EAM (force field) run on TiNi8 [I4/mmm] finished: cell volume per atom = 11.4 Å³/atom
TASK run on CuAgHgSiSe2Te2 [Aem2] finished: median optical transition energy = 4.295 eV
SG4 run on ZrNi2Al5(100) surface [I4/mmm], 10.0 Å film (remark: doubtful: it includes the strain energy of another functional's geometry) finished: γ_surf = 2.02 J m-2
HISS run on CsGdTe4 [P4/nbm], (100) surface, 10.2 Å film finished: electron affinity (EA) = 3.35 eV
HSE run on ilmenite-type ZnSiO3(11-20) surface [R-3], 7.1 Å film finished: calculated minimum direct band gap = 4.704 eV
r²SCAN run on ZrPtZnIn(110) surface [F-43m], 6.9 Å film finished: calculated band gap = 0.00 eV
r²SCAN run on Cs2BiF6 [P-3m1], neutral cesium vacancy, 27-atom cell, from the pure elements (remark: doubtful: a missing or small moment may come from starting with too little spin, or none) finished: formation enthalpy = 5.02 eV
GGA-PBEsol run on double perovskite Cs2AgAuCl6 [I4/mmm] finished: cell volume per atom = 28.5 Å³/atom; vs observed: volume = 29.98 Å³/atom (diffraction)